Computed values

When cubic CsTlF3 (#225) is calculated with HSE06@PBE, the computed minimum vertical band gap is 3.801 eV.

We ran HSE06@PBE on rhombohedral ordered In0.5GaAl0.5O3 (#146) and found that its computed minimum vertical band gap is 4.154 eV.

When Bi2Sb2Se3Te3 (Cm) (-2% uniaxial strain along [010]) is calculated with PBE+D3(BJ) (remark: doubtful: the gap is so narrow that the bands may be crossed or inverted), the computed minimum vertical band gap is 0.132 eV.

When a free-standing 2D crystal of In6TeSSe4 is calculated with r²SCAN, the computed minimum vertical band gap is 1.938 eV.

We ran HSE06 on a free-standing 2D crystal of HfSnS2Se2 (uniaxial ΔL/L_0 = -1% along the in-plane direction orthogonal to a shortest lattice vector) and found that its computed minimum vertical band gap is 1.248 eV.

We ran PW91 on a free-standing 2D crystal of ordered MoSe0.5S1.5 (uniaxial strain ε_xx = -0.8%, x ∥ shortest lattice vector) and found that its computed minimum vertical band gap is 1.758 eV.

When rock-salt NaF (-2% [110] uniaxial strain) is calculated with LDA, the computed minimum vertical band gap is 6.483 eV. Experiment gives unstrained NaF (Fm-3m) an optical gap of 10.6 eV (lowest absorption peak).

We ran HSE06@PBE on cubic Ba2YBiO6 (#225) (cell parameters taken from Ba2YNbO6) and found that its computed minimum vertical band gap is 4.565 eV.

We ran HSE06 on orthorhombic GeZr2O6 (#21) (cell parameters taken from GeTi2O6) and found that its computed minimum vertical band gap is 6.081 eV.

We ran revPBE on trigonal Cs2NaPb3I9 (#164) and found that its computed minimum vertical band gap is 1.511 eV.

We ran MS2 on trigonal ordered W0.5Mo0.5SeTe (#156) and found that its computed minimum vertical band gap is 1.119 eV.

When orthorhombic SnMgO2 (#39) is calculated with HSE06@PBE, the computed minimum vertical band gap is 2.541 eV.

We ran r²SCAN on orthorhombic ordered Si0.5Ge0.5 (#51) and found that its computed minimum vertical band gap is 0.814 eV.

We ran mBJ on trigonal YScAlN3 (#156) (biaxial ε_∥ = -2.4%, (10-10) plane) and found that its computed minimum vertical band gap is 2.252 eV.

We ran revTPSS on monoclinic ordered In0.75Sc0.25N (#6) and found that its computed minimum vertical band gap is 0.580 eV.

When rutile MgF2 (#136) (biaxial ε_∥ = -2.4%, (001) plane) is calculated with GW (G0W0 from LDA), the computed minimum vertical band gap is 11.95 eV. As measured, unstrained MgF2 (P42/mnm) has a band gap of 12.4 eV (reflectance).

We ran HSE06@PBE on β-Zr2N2S (+3% uniaxial deformation along [1-100], cell otherwise fixed) and found that its computed minimum vertical band gap is 2.729 eV.

When GeSiO4 (Cmmm) is calculated with GGA-PBE, the computed minimum vertical band gap is 2.591 eV.

We ran GLLB-SC on Sr2OI2 (Ibam) (-0.5% biaxial strain in the (100) plane) and found that its computed minimum vertical band gap is 6.143 eV.

When In2Ga2P3As (R3m) (+3% biaxial strain in the (0001) plane) is calculated with GW (G0W0 from PBE), the computed minimum vertical band gap is 0.600 eV.

We ran GGA-PBEsol on trigonal HfZrSiO6 (#156) (cell parameters taken from HfZrTiO6) and found that its computed minimum vertical band gap is 2.422 eV.

When trigonal La2YLuO6 (#156) is calculated with rSCAN, the computed minimum vertical band gap is 4.030 eV.

We ran GFN1-xTB (tight binding) on GeSi3 (R3m) (-0.75% biaxial strain in the (0001) plane) and found that its computed minimum vertical band gap is 0.944 eV.

We ran HSE06@PBE on orthorhombic ordered In0.4Ga0.4Al0.2N (#20) (+0.5% [010] uniaxial strain) and found that its computed minimum vertical band gap is 1.629 eV.